hybrid DFT (HSE06) run on rhombohedral AuLaO2 [R-3m], on the lattice of AgLaO2 (remark: without LO-TO splitting) finished: highest zone-center phonon = 611 cm-1
DFT (r2SCAN) run on tetragonal LaLuCu2O2Se2 [P4mm], +1% biaxial strain in the (100) plane (remark: without LO-TO splitting) finished: highest zone-center phonon = 491 cm-1
SevenNet-0 (machine-learned potential) run on monoclinic Zn2Sb2O7 [C2/m] (remark: without LO-TO splitting) finished: highest zone-center phonon = 850 cm-1
PET-MAD-S 1.6 (machine-learned potential) run on V2Al [Cmcm], +1% biaxial strain in the (010) plane (remark: without LO-TO splitting) finished: highest zone-center phonon = 391 cm-1
PET-OMat-S (machine-learned potential) run on Ba2Ir2CoRhB4 [C222] (remark: without LO-TO splitting) finished: highest zone-center phonon = 714 cm-1
DFT (r2SCAN) run on tetragonal VFe2Cu [I-4m2], on the lattice of VCuPd2 (remark: doubtful; without LO-TO splitting) finished: highest zone-center phonon = 232 cm-1
EAM (force field) run on tetragonal TiPt6Pd [P4/mmm], at 10 GPa (remark: without LO-TO splitting) finished: highest zone-center phonon = 268 cm-1
DFT (r2SCAN) run on orthorhombic InS [Pnnm], -4.5% biaxial strain in the (010) plane (remark: without LO-TO splitting) finished: highest zone-center phonon = 332 cm-1 [observed: unstrained InS (Pnnm): highest zone-centre phonon = 317.6 cm⁻¹ (single crystal, 300 K, Raman scattering)]
DFT (r2SCAN) run on In2Al2P3Sb [R3m], on the lattice of Ga2Al2P3Sb (remark: without LO-TO splitting) finished: highest zone-center phonon = 490 cm-1
DFT (PBEsol) run on monoclinic Cu2CdSnSTe3 [Cm] (remark: without LO-TO splitting) finished: highest zone-center phonon = 287 cm-1
DFT-LDA run on tetragonal NaAlS2 [I-42d] (remark: without LO-TO splitting) finished: highest zone-center phonon = 469 cm-1
r2SCAN+D4 run on SrCa2O3 [Immm] (remark: without LO-TO splitting) finished: highest zone-center phonon = 544 cm-1
DFT (PBEsol) run on orthorhombic SnGeSi2O8 [Cmm2] (remark: without LO-TO splitting) finished: highest zone-center phonon = 865 cm-1
DFT (PBEsol) run on monoclinic Tl2HfBr2I4 [C2/m] (remark: without LO-TO splitting) finished: highest zone-center phonon = 199 cm-1
DFT (r2SCAN) run on trigonal In5AlSb3As3 [P3m1] (remark: without LO-TO splitting) finished: highest zone-center phonon = 345 cm-1
DFT (PBEsol) run on rhombohedral Mg5SSe3Te [R3m] (remark: without LO-TO splitting) finished: highest zone-center phonon = 372 cm-1